Calculated properties

| Formula | Symmetry | Method | Result | experiment |
|---|---|---|---|---|
| Sn3Se2S2 | C2/m | r2SCAN+rVV10 | DOS effective mass md* of the conduction band 0.58 m₀; electron effective density of states (Nc) at room temperature 1.1e+19 cm⁻³; ΔE to next CB 2.16 eV; hole mass 0.99 m₀; valence-band density-of-states effective mass 1.6 m₀; valence band effective density of states Nv at room temperature 5e+19 cm⁻³ | - |
| BaGeO2(OH)2 | Cc | DFT (r2SCAN) | DOS effective mass md* of the conduction band 0.44 m₀; electron effective density of states (Nc) at room temperature 7.4e+18 cm⁻³; ΔE to next CB 1.59 eV; hole mass 9.7 m₀; valence-band density-of-states effective mass 13 m₀; valence band effective density of states Nv at room temperature 1.2e+21 cm⁻³ | - |
| LiNO3·3H2O | Cmcm | r2SCAN+rVV10 | DOS effective mass md* of the conduction band 3.4 m₀; electron effective density of states (Nc) at room temperature 1.6e+20 cm⁻³; ΔE to next CB 0.22 eV; hole mass 15 m₀; valence-band density-of-states effective mass 12 m₀; valence band effective density of states Nv at room temperature 1e+21 cm⁻³ | - |
| LaAuSnTe3 | P21/m | r2SCAN+rVV10 | DOS effective mass md* of the conduction band 0.33 m₀; electron effective density of states (Nc) at room temperature 4.7e+18 cm⁻³; ΔE to next CB 0.16 eV; hole mass 0.39 m₀; valence-band density-of-states effective mass 0.53 m₀; valence band effective density of states Nv at room temperature 9.6e+18 cm⁻³ | - |
| Ni3(PO4)2 | P-1 | r2SCAN+U | DOS effective mass md* of the conduction band 21 m₀; electron effective density of states (Nc) at room temperature 2.5e+21 cm⁻³; gap to the next-higher conduction band in the same spin channel 0.77 eV; hole mass 4.2 m₀; valence-band density-of-states effective mass 4.9 m₀; valence band effective density of states Nv at room temperature 2.7e+20 cm⁻³ | - |
| GaTiF6 | P-1 | r2SCAN+U | DOS effective mass md* of the conduction band 5.8 m₀; electron effective density of states (Nc) at room temperature 3.5e+20 cm⁻³; gap to the next-higher conduction band in the same spin channel 0.05 eV; energy separation to the opposite-spin conduction band minimum 0.62 eV; hole mass 27 m₀; valence-band density-of-states effective mass 18 m₀ | - |
| MgZn2Cl6 | Ibam | r2SCAN+rVV10 | DOS effective mass md* of the conduction band 0.46 m₀; electron effective density of states (Nc) at room temperature 7.8e+18 cm⁻³; ΔE to next CB 0.95 eV; hole mass 4.6 m₀; valence-band density-of-states effective mass 5.5 m₀; valence band effective density of states Nv at room temperature 3.2e+20 cm⁻³ | - |
| C5H5O3N | P-1 | r2SCAN+rVV10 | DOS effective mass md* of the conduction band 7.2 m₀; electron effective density of states (Nc) at room temperature 4.8e+20 cm⁻³; ΔE to next CB 0.10 eV; hole mass 5.4 m₀; valence-band density-of-states effective mass 7.1 m₀; valence band effective density of states Nv at room temperature 4.8e+20 cm⁻³ | - |
| Rb3Er3PaS8 | R-3m | r2SCAN+rVV10 | DOS effective mass md* of the conduction band 0.72 m₀; electron effective density of states (Nc) at room temperature 1.5e+19 cm⁻³; gap to the next-higher conduction band in the same spin channel 0.16 eV; valence-band density-of-states effective mass 15 m₀; valence band effective density of states Nv at room temperature 1.5e+21 cm⁻³; splitting between the top valence band and the next same-spin band 2.23 eV | - |
| GdLuS3 | Cmcm | DFT (r2SCAN) | DOS effective mass md* of the conduction band 0.39 m₀; electron effective density of states (Nc) at room temperature 6e+18 cm⁻³; gap to the next-higher conduction band in the same spin channel 0.85 eV; energy separation to the opposite-spin conduction band minimum 0.18 eV; hole mass 0.71 m₀; valence-band density-of-states effective mass 0.69 m₀ | - |
| CsEuTe3O8 | P-1 | DFT (r2SCAN) | DOS effective mass md* of the conduction band 14 m₀; electron effective density of states (Nc) at room temperature 1.3e+21 cm⁻³; gap to the next-higher conduction band in the same spin channel 0.46 eV; energy separation to the opposite-spin conduction band minimum 3.51 eV; hole mass 6.8 m₀; valence-band density-of-states effective mass 4.1 m₀ | - |
| ordered BaTe0.25Se0.5S0.25 | Imma | r2SCAN+rVV10 | DOS effective mass md* of the conduction band 0.78 m₀; electron effective density of states (Nc) at room temperature 1.7e+19 cm⁻³; ΔE to next CB 0.00 eV; hole mass 0.81 m₀; valence-band density-of-states effective mass 1.1 m₀; valence band effective density of states Nv at room temperature 2.8e+19 cm⁻³ | - |
| C11H12Cl3NO3 | P-1 | r2SCAN+rVV10 | DOS effective mass md* of the conduction band 5.4 m₀; electron effective density of states (Nc) at room temperature 3.1e+20 cm⁻³; ΔE to next CB 0.05 eV; hole mass 12 m₀; valence-band density-of-states effective mass 7.1 m₀; valence band effective density of states Nv at room temperature 4.7e+20 cm⁻³ | - |
| C2H7ClN4O4S | P-1 | r2SCAN+rVV10 | DOS effective mass md* of the conduction band 6.5 m₀; electron effective density of states (Nc) at room temperature 4.2e+20 cm⁻³; ΔE to next CB 0.34 eV; valence-band density-of-states effective mass 22 m₀; valence band effective density of states Nv at room temperature 2.6e+21 cm⁻³; energy separation ΔE to the next valence band 0.08 eV | - |
| GeS | P3m1 | r2SCAN+rVV10 | DOS effective mass md* of the conduction band 0.75 m₀; electron effective density of states (Nc) at room temperature 1.6e+19 cm⁻³; ΔE to next CB 2.76 eV; hole mass 0.56 m₀; valence-band density-of-states effective mass 1.7 m₀; valence band effective density of states Nv at room temperature 5.5e+19 cm⁻³ | GeS (orthorhombic layered, Pnma): hole mass = 1.59 m_e (along b, 77 K, ARPES) |
| RbNpSbO6 | Imma | DFT (r2SCAN) | DOS effective mass md* of the conduction band 1.0 m₀; electron effective density of states (Nc) at room temperature 2.5e+19 cm⁻³; gap to the next-higher conduction band in the same spin channel 0.25 eV; valence-band density-of-states effective mass 40 m₀; valence band effective density of states Nv at room temperature 6.3e+21 cm⁻³; splitting between the top valence band and the next same-spin band 0.20 eV | - |